Computed values

compound  symmetry  case  experimental value  theory  remark  result
Ru at an W site in a-W36Si14N50  -  mean over sites  -  r²SCAN  not checked against measurements; a learned potential made the glass; other atoms move most in some hops; the glass settled further at some sites; sites were chosen for an easy hop of the host's atom  barrier to hop into a neighbouring W vacancy 1.12 eV
a-Si3N4 slab terminated by NH2 (4.3 nm⁻²) and NH (4.3 nm⁻²)  -  reaction N-H* + Mo(MeCp)(CO)2(NO) → N-Mo(CO)2(NO)* + MeCpH (Mo(MeCp)(CO)2(NO) = dicarbonyl(methylcyclopentadienyl)(nitrosyl)molybdenum) at a full inhibitor layer of acetylacetone (enol) (bound by Hacac + NH2* → C5H7O2* + NH3; 3.4 per nm²), less one molecule per cell,, 1.16 nm² cell  -  r²SCAN+rVV10  an unconfirmed saddle; one patch of a glass that a learned potential made; the slab has a lower form  Bader charge of the reacting N atom at the transition state -1.63 e; Bader charge of the reacting H atom at the transition state 0.34 e; Bader charge of the reacting Mo atom at the transition state 1.73 e; Bader charge of the reacting C atom at the transition state -0.18 e
reaction SiH3(CH=CH2)(g) + e⁻ → SiH3⁻(g) + C2H3(g)  -  -  -  CCSD(T)//ωB97X-D3(BJ)  not checked against measurements  thermochemical threshold energy at 0 K 2.70 eV
cubic diamond (carbon)  -  interstitial H atom, net spin 0 μB at charge +1 and 1 μB at charge 0  -  r²SCAN  -  mass-weighted displacement ΔQ between the charge states (+1/0) 0.78 amu^½ Å; largest displacement of an atom between the charge states (+1/0) 0.45 Å
gaseous InH(OEt)  -  name: ethoxohydridoindium  -  binary-encounter-Bethe (BEB) theory on Hartree-Fock orbitals with an ωB97M-V threshold  not checked against measurements  total electron-impact ionization cross section at 50 eV 10.5 Å²; total electron-impact ionization cross section at 70 eV 11.3 Å²; total electron-impact ionization cross section at 100 eV 11.2 Å²; total electron-impact ionization cross section at 200 eV 9.21 Å²; total electron-impact ionization cross section at 500 eV 5.63 Å²; total electron-impact ionization cross section at 1000 eV 3.48 Å²
an adlayer of NO on Si-terminated tetragonal MoSi2(112)  -  1.24 nm² cell  -  r²SCAN+rVV10//rev-vdW-DF2  not checked against measurements; the surface itself rearranges; at best metastable in rev-vdW-DF2; a forced packing, past saturation  mean adsorption energy per adsorbate (negative if bound) (10.5 per nm²) -2.29 eV
Si(100) (2×1) reconstructed surface with every dimer atom capped by one Cl  -  reaction Cl* + PH2(tBu) → PH(tBu)* + HCl (PH2(tBu) = (tert-butyl)phosphine), 1.18 nm² cell, gas at 10 Pa  -  transition-state theory on ωB97M-V//r²SCAN+rVV10  r2SCAN+rVV10 missed its lab check on sticking probabilities; a higher saddle may lie on the way; the saddle may be that of another motion  Arrhenius activation energy of the reaction from the adsorbed state (250 °C) 1.20 eV; log10 of the rate constant of the reaction from the adsorbed state in s⁻¹ (250 °C) -1.2; log10 of the reverse rate constant in s⁻¹ (250 °C) 5.3; log10 of the reaction probability per collision (250 °C) -15.0
amorphous Ga2O3  -  Ga atom (with a share of the trapped electrons; neighbours O at 1.96, 1.97, 1.98 and 2.17 Å; nearest metal Ga at 2.52 Å; 1.72 Å from the defect) at an O vacancy (charge 0; the missing O was bonded to 3 Ga; nearest metals Ga at 1.3 Å, Ga at 1.7 Å, Ga at 2.4 Å, Ga at 3.3 Å and Ga at 3.7 Å)  -  HSE06 ΔSCF on r²SCAN geometries  not checked against measurements; a learned potential made the glass  core-level Ga 2p binding-energy shift (relative to its element's mean in the defect-free film) -0.39 eV
α-cristobalite SiO2(101) with 4.9 Q3 silanols per nm² before adsorption, after taking up 0.6 HCl per nm²  -  1.63 nm² cell  -  r²SCAN+rVV10  -  mean Bader charge (added Cl bonded to 1 Si) -0.79 e; mean Cl-Si bond length (added Cl bonded to 1 Si) 2.036 Å
the gas-phase reaction Ni(C5Me5)2 → Ni(C5Me5) + C5Me5  -  -  -  PBE0-D3(BJ)  -  Ni-C distance to the leaving ligand in the reactant 2.169 Å; total Wiberg-Mayer bond order to the leaving ligand 0.85; Bader charge on the leaving ligand in the reactant -0.40 e; electronic dissociation energy to unrelaxed fragments 401 kJ/mol
gas-phase protolysis Pt(acac)2 + CH3OH → Pt(CH3O)(acac) + Hacac  -  Hacac: acetylacetone (enol), acac: acetylacetonate  -  PW6B95-D3(BJ)//ωB97X-D3(BJ)  the same calculation in ωB97M-V missed its lab check on transition metals' reaction enthalpies  reaction enthalpy at 298 K 196.5 kJ/mol
the reaction SiCl(CH3)3* → Si(CH3)3* + Cl* on Ir(111)  -  -  -  RPBE//rev-vdW-DF2  the reactant is unbound in this method, so this means little  activation barrier from the adsorbed reactant 1.08 eV
H at the Σ13 (510)[001] STGB in fcc Cu  -  one solute atom per 0.98 nm²  -  r²SCAN  only its sign was checked against measurements  Rice-Wang change in the work of separation per solute atom (negative if embrittling) (solute at its most stable site on either fracture surface) -0.43 eV; change in the work of separation per area (solute at its most stable site on either fracture surface) -0.07 J/m²
an extra Ru atom in amorphous HfSiO4  -  mean over cells' lowest sites  -  PBEsol on r²SCAN geometries  not checked against measurements; a learned potential made the glass  transition level above valence band (+4/+3) 0.25 eV; transition level above valence band (0/-1) 2.75 eV
baddeleyite-type hafnium(IV) oxide  -  interstitial Au atom, net spin 1 μB at charge 0 and 0 μB at charge -1  -  r²SCAN + one-dimensional multiphonon theory with HSE06 coupling  one charge is never the lowest (negative U); one vibration describes it poorly; depends on where the coupling is taken; such values missed their lab check badly, and real capture can be far faster  direct multiphonon capture cross-section at 300 K (electron capture at charge 0) 1e-15 cm²
isolated neutral C–W diatomic system  -  lowest electronic state found, relative to the separate atoms  -  scalar-relativistic LDA  not checked against measurements; lacks spin-orbit coupling, which matters here  interaction energy (1.4 Å apart) -3.595 eV; interaction energy (1.5 Å apart) -5.766 eV
Si0.5Ge0.5(100)-(2×1), with one H on each dimer atom  -  reaction Ru(tmm)(CO)3 → Ru(tmm)(CO)2* + CO (Ru(tmm)(CO)3 = tricarbonyl(trimethylenemethane)ruthenium), 1.22 nm² cell  -  optB88-vdW//r²SCAN+rVV10  r2SCAN+rVV10 missed its lab check on barriers; one random arrangement of the alloy  activation barrier (from the adsorbed state) 1.60 eV; transition-state energy (relative to the separated reactants) 1.05 eV
gaseous GaBr3(thf)  -  name: tribromo(tetrahydrofuran)gallium  -  binary-encounter-Bethe (BEB) theory on Hartree-Fock orbitals with an ωB97M-V threshold  not checked against measurements  total electron-impact ionization cross section at 12 eV 0.909 Å²; total electron-impact ionization cross section at 15 eV 3.99 Å²; total electron-impact ionization cross section at 20 eV 9.57 Å²; total electron-impact ionization cross section at 30 eV 17.2 Å²; total electron-impact ionization cross section at 50 eV 23.4 Å²; total electron-impact ionization cross section at 70 eV 24.6 Å²
the gas-phase dissociative electron attachment e⁻ + Ga(C5Me5)Me → Ga(C5Me5) + CH3⁻  -  -  -  PBE0-D3(BJ)//ωB97X-D3(BJ)  not checked against measurements  thermochemical threshold energy at 0 K 0.49 eV
amorphous oxide with a metal composition of In:Ga:Zn = 1:3:2  -  O atom (bonded to 2 In, 1 Ga and 1 Zn; 3.84 Å from the defect) at an O vacancy holding one H (charge -1; as H on metal; the missing O was bonded to 3 Ga; nearest metals Ga at 1.6 Å, Ga at 1.8 Å, Ga at 2.1 Å, Ga at 3.4 Å and Ga at 3.6 Å)  -  LAK on r²SCAN geometries  such values missed their lab check; a learned potential made the glass; metals trap two of the electrons, and in HSE06 such forms are almost never as stable as charge +1  quadrupole coupling C_Q of ¹⁷O -2.30 MHz
adsorbed H atom on RuAl(100) with Al termination  -  1.4 H atoms/nm², most stable site  -  rev-vdW-DF2  -  vibrational frequency of H in the fixed host (lowest of three modes) 486 cm⁻¹; vibrational frequency of H in the fixed host (middle of three modes) 496 cm⁻¹; vibrational frequency of H in the fixed host (highest of three modes) 1690 cm⁻¹
isolated neutral Mg–Mo diatomic system  -  lowest electronic state found, classical scattering by the repulsive part of the potential, by centre-of-mass energy  -  scalar-relativistic MP2  not checked against measurements; less sure, as one determinant describes the pair poorly  momentum-transfer cross section (at 100 eV) 3.68 Å²; momentum-transfer cross section (at 300 eV) 2.08 Å²; momentum-transfer cross section (at 1000 eV) 1.00 Å²; momentum-transfer cross section (at 3000 eV) 0.474 Å²
gas-phase dissociative electron attachment e⁻ + GeMe3Br → GeMe3 + Br⁻  -  -  -  PBE0-D3(BJ)//ωB97X-D3(BJ)  not checked against measurements  thermochemical threshold energy at 0 K 0.61 eV
gaseous InMe2F  -  name: fluorodimethylindium  -  binary-encounter-Bethe (BEB) theory on Hartree-Fock orbitals with an ωB97M-V threshold  not checked against measurements  total electron-impact ionization cross section at 100 eV 10.4 Å²; total electron-impact ionization cross section at 200 eV 8.74 Å²; total electron-impact ionization cross section at 500 eV 5.44 Å²; total electron-impact ionization cross section at 1000 eV 3.39 Å²
hexafluoroacetylacetone (enol) adsorbed on AlN(0001), with NH2 on three in four of the top Al atoms and NH3 on the rest  -  coverage 1.00 per nm², intact  -  ωB97M-V//r²SCAN+rVV10  not checked against measurements; the slab has an unscreened polarization field; at best metastable, as a reacted form is lower in r2SCAN+rVV10  adsorption energy (negative if bound) -0.74 eV
gaseous GaMe⁺  -  doublet, cation of: methylgallium  -  ωB97X-D3(BJ)  -  zero-point energy 0.934 eV; lowest harmonic wavenumber 349 cm-1; highest harmonic wavenumber 3207 cm-1
1L α-In2Se3  -  at -4% biaxial strain, uniform polarization reversal at fixed lattice, starting with the fourfold metal below and sixfold above, s is the path length over all atoms  -  r²SCAN+rVV10  not checked against measurements  height of the middle anion above the metals' mean at s = 5.47 Å -0.38 Å
3C-carborundum  -  interstitial Li atom, charge +1  -  r²SCAN  -  on-site force constant of Li (in any direction) 14.7 eV/Å²
bare TiN(100) slab  -  inhibitor layer of diethyl disulfide (bound by Et2S2 → 2 C2H5S*), 1.78 nm² cell  -  r²SCAN+rVV10  this method missed its lab check on layers' densities and losses; its electronic state is in doubt  reaction energy per added molecule (from 2.2 to 2.8 per nm²) -2.45 eV; reaction energy per added molecule (from 2.8 to 3.4 per nm²) -0.62 eV
the aqueous cleavage of the Nb-O bond of NbO(OH)2-ONbO(OH)2 (a cluster model of Nb2O5) by HF  -  3 further explicit waters, etchant at 1 mol/L, a path on which the metal first binds the new group  -  r²SCAN-D4/SMD//B3LYP-D4  this method missed its lab check; includes the metal's uptake of water; the metal may hold too few waters; forms with a further bridge, which can be much lower, were left out  Gibbs energy of the reactant complex relative to the separated reactants (25 °C) 1.3 kJ/mol; Gibbs energy of the first transition state relative to the separated reactants (Nb-F forms and 2 H transfers, 25 °C) 20.0 kJ/mol; Gibbs energy of the intermediate relative to the separated reactants (with the bond whole and a new group other than water on the metal, 25 °C) -34.8 kJ/mol; Gibbs energy of the product complex relative to the separated reactants (25 °C) -20.5 kJ/mol
amorphous oxide with a metal composition of In:Ga:Zn = 1:4:1  -  Ga atom (neighbours O at 1.85, 1.87, 1.89, 2.00 and 2.17 Å; nearest metal Ga at 2.92 Å; 4.64 Å from the defect) at an O vacancy (charge +1; the missing O was bonded to 1 In, 2 Ga and 1 Zn; nearest metals Ga at 1.8 Å, In at 2.3 Å, Zn at 2.7 Å, Ga at 2.8 Å and Zn at 3.2 Å)  -  HSE06 on r²SCAN geometries  not checked against measurements; a learned potential made the glass; this method's Ga and In couplings were 30 to 70% too small in two measured radicals; the isotropic part lacks core polarization; this form is never the stable one in HSE06  isotropic ⁶⁹Ga hyperfine coupling 131 MHz; principal ⁶⁹Ga hyperfine value (smallest in size) 127 MHz; principal ⁶⁹Ga hyperfine value (middle in size) 127 MHz; principal ⁶⁹Ga hyperfine value (largest in size) 138 MHz
Ag2 Al1 Sc1  Fm-3m  -  a = 6.564 Å  r²SCAN  -  lattice constant a 6.560 Å